formula & space group & case & theory & remark & result & measured \\
\hline
calcium copper oxide (Ca$_2$CuO$_4$) & I4/mmm & - & DFT (PBEsol) & - & electronic density of states near the Fermi level (within about 0.2 eV) 0.414 states/eV per atom; VRH shear modulus G 67.87 GPa; Hill-averaged Young's modulus 174.1 GPa; elastic stiffness coefficient c$_{11}$ 236.7 GPa; elastic stiffness coefficient c$_{12}$ 60.26 GPa; elastic stiffness coefficient c$_{13}$ 83.07 GPa & - \\
niobium diarsenide & C2/m & +0.5% (001) biaxial strain & hybrid DFT (HSE06) & - & calculated bandgap energy 0.0 eV & unstrained NbAs2 (C2/m): band gap 0 eV (a metal, no gap) \\
Cs6Au2I3Br & C2 & - & PET-OMat-S (machine-learned potential) & - & B$_0$ 8 GPa & - \\
MgZnHfTiN$_4$ & P2/m & - & DFT (r2SCAN) & - & lattice parameter a 5.312 Å; b-axis lattice constant 3.112 Å; unit-cell edge length c 5.379 Å; crystal density 7.362 g/cm3; mean nearest-neighbour distance 2.143 Å; cell angle beta (conventional cell) 109.3 deg & - \\
InGa6As5Sb2 & Imm2 & at 3 GPa & DFT (r2SCAN) & - & atomic volume 24 Å^3/atom & - \\
CaGa$_2$P$_2$O$_7$ & R32 & - & DFT (PBEsol) & - & hole conductivity effective mass (directional harmonic mean) 1.863 m_0 & - \\
In$_2$Ga$_6$Se$_7$S & P3m1 & +1% (0001) biaxial strain & r2SCAN+D3(BJ) & - & strain along the (0001) plane normal -0.595 % & - \\
BeCuAgGeSe$_4$ & I-4 & - & DFT (LDA) & doubtful: it includes the strain energy of another functional's geometry & formation energy -0.3 eV per atom & - \\
Y-Sc-Pd-Zn compound YScPdZn & Amm2 & - & hybrid DFT (HSE06) & - & electronic density of states near the Fermi level (within about 0.2 eV) 0.707 states/eV per atom; average v$_F$ 3.688 10⁵ m/s & - \\
beryllium sulphide & P4$_2$/mnm & - & PET-OMAD-S (machine-learned potential) & - & VRH shear modulus G 44.33 GPa; Hill-averaged Young's modulus 113.2 GPa; elastic stiffness coefficient c$_{11}$ 123.3 GPa; elastic stiffness coefficient c$_{12}$ 65.20 GPa; elastic stiffness coefficient c$_{13}$ 50.60 GPa; elastic stiffness coefficient c$_{33}$ 186.3 GPa & - \\
Mg2Sc6O & Fm-3m & - & MACE-MPA-0 (machine-learned potential) & - & polycrystalline longitudinal elastic wave velocity v$_l$ 6.215 km s⁻¹; speed of sound (shear waves, polycrystal) 3.279 km s⁻¹; θ$_D$ from elastic constants 394.9 K & - \\
Ru2Si & Fm-3m & - & DFT (PBEsol) & without LO-TO splitting & highest Γ-point phonon frequency 405 cm^-1 & - \\